{"compound": "zinc-blende GaP", "experiment": "smallest direct gap = 2.78 eV (298 K, at zone centre)", "method": "GW (G0W0 from PBE)", "calculated lowest direct bandgap [eV]": 2.406}
{"compound": "K2TaNbO6", "space_group": "Pmm2", "method": "GW (G0W0 from PBE)", "calculated lowest direct bandgap [eV]": 3.185}
{"compound": "2H-CuInO2", "space_group": "P63/mmc", "method": "GLLB-SC", "calculated lowest direct bandgap [eV]": 2.016}
{"compound": "Mg1 O5 Zr2", "space_group": "Cmcm", "method": "r2SCAN meta-GGA", "calculated lowest direct bandgap [eV]": 5.030}
{"compound": "Ge1 O6 Si2", "space_group": "C222", "system": "+1.5% axial strain in the [010] direction", "method": "HSEsol", "calculated lowest direct bandgap [eV]": 6.152}
{"compound": "Nb1 O4 Y1", "space_group": "P21", "experiment": "Nb1 O4 Y1 (C2/c): band gap = 4.1 eV (powder, absorption edge and luminescence excitation)", "method": "DFT (PBEsol)", "calculated lowest direct bandgap [eV]": 2.912}
{"compound": "Bi1 Nb1 O4", "space_group": "P-4m2", "experiment": "Bi1 Nb1 O4 (P-1): optical gap = 3.36 eV (at an unstated temperature, by diffuse reflectance, on a polycrystal)", "method": "WC", "calculated lowest direct bandgap [eV]": 0.848}
{"compound": "Al2 Mg1 O4", "space_group": "Imma", "method": "HSE06@PBE", "calculated lowest direct bandgap [eV]": 6.583}